Compound  Symmetry  System  Theory  Theoretical smallest direct gap [eV]  experiment
SnGeO2  P4/nmm  -  HSE06@PBE  2.676  -
alpha-PbO2-type tin(IV) oxide  -  -  HSEsol  2.946  SnO2 (Pbcn): band gap = 3.74 eV (film, optical transmission)
theta-Al2O3  C2/m  -0.5% uniaxial strain along [010]  PBE  4.768  unstrained Al2O3 (hR10, R-3c): band gap = 8.7 eV (ceramic, >99% purity)
ZrSiO4  P21/c  -  LAK  3.322  -
CSi3  P3  -  HSE06@PBE  1.457  -
Al3P2As  P3m1  +6.75% shear strain between [1-100] and [11-20]  PBE0  3.690  -
zirconium chloride  P2/c  -  HSE06@PBE  5.195  -
Ge3Hf3N8  Pm  -  HSE03  2.640  -
Li2GaAlO4  C2221  -  HSE06@PBE  5.516  -
β-gallium monoselenide  -  relaxed from P63/mmc  HSE06  1.746  smallest direct gap = 1.97 eV (powder, diffuse reflectance)
tetragonal lead(II) titanate  P4mm  under uniaxial strain of +1.5% in the [100] direction  GW (G₀W₀@PBEsol)  4.591  -
Sc2Ni2SnTe  R3m  at 9 GPa  GW (G₀W₀@PBE)  1.214  -
SnGe3Se4  Pm  +3% biaxial strain parallel to (001)  PBE0  2.052  -
MgZn5O6  P3m1  +1% biaxial strain parallel to (0001)  PBE0@PBE  3.423  -
Y2ScGaN4  P2/m  -  r2SCAN0  2.577  -
Ta2O5  Pmmn  +1.5% uniaxial strain along [010], other dimensions held  PBE  2.909  unstrained Ta2O5 (Amm2): band gap = 4.0 eV (powder, diffuse reflectance)